Simulation summary

crystal	symmetry	system	measured	method	remark	result
cubic Pb1 Si1	No. 225	-	-	GGA-PBE	-	density of states at the Fermi level 0.609 states/eV per atom; average vF 13.14 10⁵ m/s
hexagonal gallium phosphide GaP	No. 186	with the lattice vectors of InP	unstrained GaP (zincblende, F-43m): smallest direct gap = 2.78 eV (300 K)	HSE06 hybrid DFT	-	theoretical lowest direct band-gap energy E_dir 0.540 eV
trigonal hafnium zirconium sulfide HfZr2S6	No. 164	+1.5% [1-100]/[11-20] shear strain	-	optB88-vdW	-	theoretical energy gap 0.9 eV
YLuAl2O6	I-42m	-	-	r2SCAN meta-GGA	-	average electron effective mass 0.66 m_e
orthorhombic Cd1 Li2 O4 Si1	No. 20	+1% strain applied along the [001] axis	-	GGA-PBE	-	cell length a 7.466 Å; lattice parameter b 8.057 Å; cell length c 6.453 Å; ρ 3.737 g/cm³; mean nearest-neighbour distance 1.803 Å; shortest Cd–neighbor distance in the first coordination shell 2.170 Å
Ge5Si3	P3m1	-	-	DFT-LDA	without LO-TO splitting	ω_max(Γ) 485 1/cm
ZnV2O6	C2	+2.4% biaxial strain in the (001) plane, other dimensions held	unstrained ZnV2O6 (C2/m): smallest direct gap = 2.6 eV (powder, diffuse reflectance)	PBE0	doubtful: this method may have relaxed the cell to another structure than the given one	theoretical lowest direct band-gap energy E_dir 4.814 eV
rhombohedral Al2 In2 O3 S3	No. 146	-	-	MACE-MPA-0 (machine-learned potential)	-	min. optical phonon freq. at Γ (imag. as negative) 36.65 1/cm